Calculated properties

[PET-MAD-S 1.6+D3(BJ) (machine-learned potential)] LaLuV2O8 [I-4m2]: GH = 39.11 GPa, E_VRH = 105.8 GPa, highest Γ-point phonon frequency of the simulation cell = 871.9 1/cm, mixing energy relative to LaVO4 and LuVO4 in the I41/amd structure = 30.98 meV atom⁻¹, νH = 0.353, longitudinal acoustic velocity (polycrystalline average) = 5.621 km/s
[PBEsol+DMFT] Mo4Se3 [R-3m], on the lattice of Bi4Se3: maximum long-time d-shell magnetic moment in the paramagnetic phase = 2.917 μB, instantaneous d-shell moment (maximum over sites) = 3.168 μB
[SevenNet-0+D3(BJ) (machine-learned potential)] Li2YO6I [R-3]: wavenumber of the lowest-lying optical phonon at the Brillouin zone centre (negative if imaginary) = 136.4 1/cm
[r2SCAN meta-GGA] MoCo [P4/mmm], +2% (001) biaxial strain (remark: without LO-TO splitting): ω_max(Γ) = 230 1/cm
[DFT (PBEsol)] TaVNi6 [Cmmm], +2% uniaxial strain along [100] (remark: without LO-TO splitting): ω_max(Γ) = 281 1/cm
[DFT-LDA] Cr2B [I4/mcm]: calculated electronic band gap = 0.00 eV [measured: band gap = 0 eV (tetragonal, metallic, no gap)]
[DFT (PBEsol)] Al4PAsSb2 [P-4m2]: wavenumber of the lowest-lying optical phonon at the Brillouin zone centre (negative if imaginary) = 58.31 1/cm
[PET-MAD-S 1.6 (machine-learned potential)] MgPb4S5 [Immm]: bulk elastic modulus = 57 GPa
[DFT (PBEsol)] BeO [P42/mnm], -1% [110] uniaxial strain: volume per atom = 7.1 Å³ per atom [measured: unstrained BeO (P42/mnm): volume = 6.97 Å³/atom (diffraction)]
[r2SCAN meta-GGA] MgHfO3 [Cmcm]: ΔEf = -3.27 eV per atom
[PBEsol+SOC] Sr4CoAu [P4/mmm]: net magnetization = 0.12 μB/atom
[vdW-DF] HfRuI6 [P-31m]: ΔEf = -0.93 eV per atom
[GFN1-xTB (tight binding)] Ga3AlBP5 [Imm2]: volume per atom = 20.1 Å³ per atom
[DFT-LDA] KLiGa2S4 [I-4]: calculated smallest direct gap = 2.449 eV
[DFT-LDA] hexagonal CoS: volume per atom = 11.6 Å³ per atom [measured: volume = 12.66 Å³/atom (diffraction)]
[HSE06 hybrid DFT] KSeAsS [Cc]: electron effective mass m* = 0.80 m_0